First-principles data

According to r²SCAN, BaLa2SnO6 (space group No. 146) (uniaxial strain ε = -3% along [0001]) (remark: without LO-TO splitting) has a top optical phonon of 574 cm⁻¹. At the PBEsol level, YAlAs2 (space group No. 156) (remark: without LO-TO splitting) shows a top optical phonon of 328 cm⁻¹. At the r²SCAN level, Ga4AlSb5 (space group No. 160) (remark: without LO-TO splitting) shows a top optical phonon of 325 cm⁻¹. At the PBEsol level, MgZr3 (space group No. 139) ((001) biaxial strain, ε = -1.5%) (remark: without LO-TO splitting) shows a top optical phonon of 281 cm⁻¹. According to PBEsol, CaVSb2 (space group No. 160) (remark: doubtful: it relaxed to a cell whose proportions differ from the given one's by over 8%; without LO-TO splitting) has a top optical phonon of 206 cm⁻¹. At the MEAM (force field) level, PtCu3 (space group Pm-3m) (+2.4% biaxial strain in the (001) plane, other dimensions held) (remark: without LO-TO splitting) shows a top optical phonon of 178 cm⁻¹. At the PBEsol level, TiSi3C4 (space group Amm2) (+1% biaxial strain in the (001) plane) (remark: without LO-TO splitting) shows a top optical phonon of 794 cm⁻¹. According to r²SCAN, Sr2GaNbO6 (space group No. 87) (remark: without LO-TO splitting) has a top optical phonon of 835 cm⁻¹. According to PET-OMAD-S (machine-learned potential), KMgTeI (space group P3m1) (remark: without LO-TO splitting) has a top optical phonon of 267 cm⁻¹. At the PET-OMAD-S+D3(BJ) (machine-learned potential) level, cadmium cyanamide (space group No. 122) (remark: doubtful: it relaxed to a cell whose proportions differ from the given one's by over 8%; without LO-TO splitting) shows a top optical phonon of 2077 cm⁻¹. According to r2SCAN+rVV10, ZrS2 (space group R-3m) (remark: without LO-TO splitting) has a top optical phonon of 325 cm⁻¹. In the lab, ZrS2 (1T trigonal (phase I), P-3m1) shows a highest zone-centre phonon of 332.7 cm⁻¹ (powder, Raman scattering). At the PET-OMat-S (machine-learned potential) level, NbTi3Sb2P2 (space group No. 156) (uniaxial strain ε = -1.5% along [0001]) (remark: without LO-TO splitting) shows a top optical phonon of 409 cm⁻¹. According to PET-OMat-S (machine-learned potential), Cd2PbS2Te (space group No. 156) (same cell size and shape as Cd2HgS2Te) (remark: without LO-TO splitting) has a top optical phonon of 295 cm⁻¹. According to MACE-MPA-0 (machine-learned potential), YZr2Rh (space group P4mm) (remark: without LO-TO splitting) has a top optical phonon of 180 cm⁻¹. At the SevenNet-l3i5 (machine-learned potential) level, HgZnSi2Bi4 (space group No. 82) (remark: without LO-TO splitting) shows a top optical phonon of 272 cm⁻¹. According to PBEsol, Ba2TiMnSe6 (space group P-3m1) (+2.25% biaxial strain in the (0001) plane) (remark: not the ground state; without LO-TO splitting) has a top optical phonon of 293 cm⁻¹. At the HSE06 level, PbCdSnS3 (space group No. 156) ((0001) biaxial strain, ε = +0.75%) (remark: without LO-TO splitting) shows a top optical phonon of 247 cm⁻¹. According to HSE06, Fe2GaV (space group No. 225) (remark: without LO-TO splitting) has a top optical phonon of 331 cm⁻¹. According to PET-OMat-S (machine-learned potential), CuTi2As3 (space group No. 115) (same cell size and shape as CuHf2As3) (remark: without LO-TO splitting) has a top optical phonon of 207 cm⁻¹. At the PBEsol level, Ti3TaIn2 (space group No. 123) (external pressure of 5 GPa) (remark: without LO-TO splitting) shows a top optical phonon of 262 cm⁻¹. According to rVV10, nickel dioxide (space group No. 186) ((0001) biaxial strain, ε = +1.5%) (remark: doubtful: it relaxed to a cell whose proportions differ from the given one's by over 8%; without LO-TO splitting) has a top optical phonon of 612 cm⁻¹. According to r²SCAN, ScAl2N3 (space group P3m1) (at 4 GPa) (remark: without LO-TO splitting) has a top optical phonon of 810 cm⁻¹. At the PET-MAD-S 1.6 (machine-learned potential) level, Mg4PtCu (space group No. 97) (remark: without LO-TO splitting) shows a top optical phonon of 278 cm⁻¹. According to PBEsol, BaCo2Sn2 (space group No. 139) (remark: without LO-TO splitting) has a top optical phonon of 243 cm⁻¹.